* C5H10N10O2 (space group P-1), at 1 GPa: r2SCAN+D3(BJ) theoretical Eg 3.50 eV
* stibnite Sb2S3 (space group Pnma), -1.5% uniaxial strain along [001]: r2SCAN+D3(BJ) directionally averaged hole effective mass (harmonic mean) 0.895 m₀, energy relative to the unstrained structure 0.759 meV/atom, uniaxial stress (+ tensile, − compressive) -0.622 GPa
* C4F6 (space group R-3m), (0001)-plane biaxial strain: +1%: HSE06+D3 theoretical Eg (direct) 7.728 eV, energy relative to the unstrained structure -0.433 meV/atom, average in-plane normal stress (+ tensile, − compressive) 0.163 GPa
* SrLa2Pd9 (space group R-3m), at 12 GPa: DFT-r2SCAN volume change -8.015 %
* monoclinic benzene (C6H6) (space group P21/c), (001)-plane biaxial strain: -3%: HSE06+D3 volume per atom 9.3 Å³ per atom; vs experiment: unstrained C6H6 (P21/c): volume = 8.31 Å³/atom (120 K, diffraction)
* SrW2Se6 (space group C2/m): DFT-PBEsol theoretical Eg (direct) 0.379 eV
* Sc5In3 (space group Cmmm): DFT-PBEsol volume per atom 22.1 Å³ per atom
* BaSr2AlO4F (space group I4/mcm), (110)-plane biaxial strain: -1.6%: r2SCAN+D3(BJ)-ATM theoretical Eg (direct) 5.207 eV
* AgGaO2 (space group P3m1): DFT-PBEsol (remark: without LO-TO splitting) highest optical phonon frequency at Γ 600 cm-1; vs experiment: AgGaO2 (3-layer polytype, R-3m): highest zone-centre phonon = 674 cm⁻¹ (powder, Raman)
* CdAt2 (space group R-3m): DD-r2SCANH theoretical Eg (direct) 2.773 eV
* VPt2S2Se4 (space group P-3m1), spins ferromagnetic: DFT-r2SCAN theoretical Eg 0.00 eV
* AgAlZrTe4 (space group I-4): BEEF-vdW electron effective mass m* 0.66 m₀